{"formula": "MoB-type WB", "observed": "volume = 10.27 Å³/atom (diffraction)", "xc": "MACE-MPA-0 (machine-learned potential)", "volume per atom [Å3/atom]": 10}